{"compound": "Ca₂FeO₆Ti", "space_group": "P4/mmm, No. 123", "method": "PBEsol", "lattice parameter a [Å]": 5.291, "cell parameter along the c axis [Å]": 3.819, "theoretical density [g cm⁻³]": 4.348, "mean NN distance [Å]": 2.017}
{"compound": "BInN₂", "space_group": "P3m1, No. 156", "method": "PET-OMAD-S (machine-learned potential)", "remark": "without LO-TO splitting", "highest Γ-point phonon frequency [cm⁻¹]": 1132}
{"compound": "SnGeS4", "space_group": "P-3m1", "system": "+1.12% shear strain between [11-20] and [0001]", "method": "vdW-DF-cx", "computed band-gap energy [eV]": 0.4}
{"compound": "GeO₈Si₂W", "space_group": "P3m1, No. 156", "method": "revTPSS", "electron band mass [m0]": 1.69}
{"compound": "BeCd₂S₂Se", "space_group": "P3m1, No. 156", "method": "HSE06", "computed lowest direct bandgap [eV]": 1.846}
{"compound": "AsBiSeTe₂", "system": "ultrathin sheet", "method": "r2SCAN", "remark": "doubtful", "IP [eV]": 5.4}
{"compound": "CsI₂Tl", "space_group": "P-3m1, No. 164", "method": "PBE", "V/N [Å³/atom]": 52}
{"compound": "SnTe (tin(II) telluride)", "space_group": "P6₃/mmc, No. 194", "system": "started as wurtzite", "method": "LDA", "V/N [Å³/atom]": 38, "observed": "SnTe (Fm-3m): volume 31.45 Å³/atom (diffraction)"}